DFT results

B11 TiCu was studied in r2SCAN, where its softest optical mode frequency at q = 0 (negative if unstable) equals 181.8 cm-1. Within PBEsol, the barium hafnium indium germanide BaHfInGe2 [Cmmm, orthorhombic] (remark: doubtful: it includes the strain energy of another functional's geometry) is found to have an enthalpy of formation of -0.4 eV/atom. Within WC, the lanthanum scandium oxide LaScO3 [P3m1, trigonal] (at 4.5 GPa) is found to have a V/N of 13 Å^3/atom. Experimentally, LaScO3 (Pnma) at ambient pressure has a volume of 13.31 Å³/atom (diffraction). K4AgAuSbAs [Cm, monoclinic] was studied in PBEsol, where its a equals 7.879 Å, its cell parameter along the b axis equals 10.19 Å, its c equals 6.163 Å, its calculated density equals 4.416 g/cm³, its avg. NN distance rNN equals 2.981 Å and its conventional unit-cell parameter β equals 90.51 deg. the iron carbide Fe3C [Pnma, orthorhombic] was studied in r2SCAN, where its magnetic moment equals 1.5 μB/atom. Experiment gives Fe3C (Pnma) a saturation moment per atom of 1.2 μB (cementite, 291 K, average per Fe atom at 18 C). Pb2SSe [P4/nmm] (+2.25% shear strain between [100] and [001]) was studied in HSE06, where its calculated band gap equals 0.8 eV. Experimentally, unstrained PbS0.5Se0.5 (alloy, Fm-3m) has a band gap of 0.33 eV (300 K). Na8Cu3V2O10 [Cm] was studied in PBE+U, where its V/N equals 15 Å^3/atom. MgLa2GeO6 [P4/mmm] was studied in MACE-MPA-0 (machine-learned potential) (remark: without LO-TO splitting), where its ω_max(Γ) equals 705 cm-1.